Computed values

Compound	Symmetry	Case	Theory	Remark	Result	experimental value
HfBaAsPO8	#8	-	HSE06	-	average distance between P and its 4 nearest neighbours 1.533 Å; average distance between As and its 4 nearest neighbours 1.682 Å	-
Ga2Si2O7	P21/c	(010) surface, 4.7 Å film	GW (G0W0 from r2SCAN)	-	theoretical direct gap Eg,dir 6.152 eV	-
SiN2	#205	-	PBEsol	-	median energy of optical excitations 10.33 eV	-
CoNd2BaO5	#71	-	OFR2	-	density of states N(E) averaged over approximately EF ± 0.2 eV 1.057 states/eV per atom; spin polarization near the Fermi level 85.63 %; highest spin moment of any atom 2.383 μB	ordered moment 3.08 μB (for Co, 1.5 K, neutron powder diffraction)
AgRaSF	#129	-	HISS+SOC	-	theoretical energy gap 2.67 eV	-
Sc2CF2	P-3m1	sheet, 2 layers	LDA	-	electron affinity χ 4.45 eV	-
ZrHfO2	#150	-	PBEsol	-	atomic volume 12.4 Å³ per atom	-
Pd4Co2Fe2AsP3	#42	-	r2SCAN	-	density of states N(E) averaged over approximately EF ± 0.4 eV 0.589 states/eV per atom; polycrystalline shear modulus in the Voigt-Reuss-Hill approximation 58.06 GPa; VRH Young's modulus 157.5 GPa; E_mix (ref. FeCoPd2P2 and FeCoPd2As2, both P-4m2) 14.56 meV/atom; Voigt-Reuss-Hill Poisson ratio ν_VRH 0.356; longitudinal wave speed cL in a polycrystal 5.419 km/s	-
K3Ni2F7	I4/mmm	neutral F vacancy (site 2 of 3), 24-atom cell	PBEsol	not the ground state	total spin moment ms of the cell 7 μB; highest spin moment of any atom 1.628 μB	-
BiCa8As3O2	#38	-	SevenNet-l3i5+D3(BJ) (machine-learned potential)	-	atomic volume 23.2 Å³ per atom	-
TiNi5Si	P4/mmm	neutral Ni vacancy (11-fold site), 28-atom cell, from the pure elements	LDA	doubtful: it includes the strain energy of another functional's geometry	formation energy E_f 2.18 eV	-
ZrScSi	#129	neutral zirconium monovacancy, 24 atoms/cell	vdW-DF2	-	density of states N(E) averaged over approximately EF ± 0.4 eV 0.940 states/eV per atom	-
Y5PtSe4	I4/mmm	(100) surface, 8.0 Å film	PBEsol	-	density of states N(E) averaged over approximately EF ± 0.2 eV 0.666 states/eV per atom	-
Al2PtSr	#166	-	r2SCAN	-	enthalpy of formation -0.81 eV atom⁻¹	-
NbTaLa2O8	#5	-	HSE06	-	atomic volume 13.8 Å³ per atom	-
TiRhCo4	F-43m	neutral Co vacancy, 24-atom cell	PBEsol	doubtful	mean radial displacement of the defect's first coordination shell (positive outward) -0.118 Å; displacement d_max of the most displaced host atom 0.131 Å	-